Calculated properties

Task: estimate the LDA result for MoWRh6 (space group P-6m2).
Answer: volume 13.7 Å³/atom

Task: estimate the r2SCAN result for HfTiMo6 (space group Cmmm, No. 65).
Answer: volume 16.1 Å³/atom

Q: What does r2SCAN give for MgZnSe2 (space group P3m1, No. 156) (-2% uniaxial strain along [0001])?
A: The volume is 24.3 Å³/atom.

Task: estimate the r2SCAN-L result for Pt2B (space group Pnnm).
Answer: volume 13.4 Å³/atom

Task: estimate the PET-OMat-S (machine-learned potential) result for wurtzite MgSe.
Answer: volume 27.0 Å³/atom

Task: estimate the HSE06 result for Mg2Sn2Se3Te (space group Cm, No. 8).
Answer: volume 25.7 Å³/atom

When unstrained ZnWO4 (P2/c) is measured, the volume is 11.07 Å³/atom (293 K, diffraction).
Task: estimate the PBEsol result for ZnWO4 (space group P2/c, No. 13) (+2.4% uniaxial strain along [001]).
Answer: volume 11.0 Å³/atom

Task: estimate the PBEsol result for In4Al2PSb5 (space group P3m1, No. 156).
Answer: volume 31.1 Å³/atom

Task: estimate the optB88-vdW result for Cd5S3Te2 (space group I-4m2, No. 119) (-1.5% uniaxial strain along [001]).
Answer: volume 29.5 Å³/atom

Q: What does PET-MAD-S 1.6 (machine-learned potential) give for TaTiN (space group P-3m1, No. 164)?
A: The volume is 12.9 Å³/atom.

Q: What does r2SCAN+rVV10 give for ZrTiNi2Ge2 (space group R3m, No. 160)?
A: The volume is 15.7 Å³/atom.

Q: What does r2SCAN+D3(BJ)-ATM give for In4GaAs4Sb (space group I-4m2) (+1.5% biaxial strain in the (001) plane)?
A: The volume is 28.6 Å³/atom.

Task: estimate the r2SCAN result for CsSr2F5 (space group I4/mmm, No. 139).
Answer: volume 19.9 Å³/atom

Task: estimate the r2SCAN+rVV10+SOC result for Mg2SnPbS2Se2 (space group Cm, No. 8).
Answer: volume 22.8 Å³/atom

Q: What does HSE06 give for Cd4SnSe5 (space group I4/mmm, No. 139)?
A: The volume is 23.8 Å³/atom.

Q: What does PET-OMat-S+D3(BJ) (machine-learned potential) give for Cu2MnSiSe4 (space group I-42m)?
A: The volume is 21.1 Å³/atom.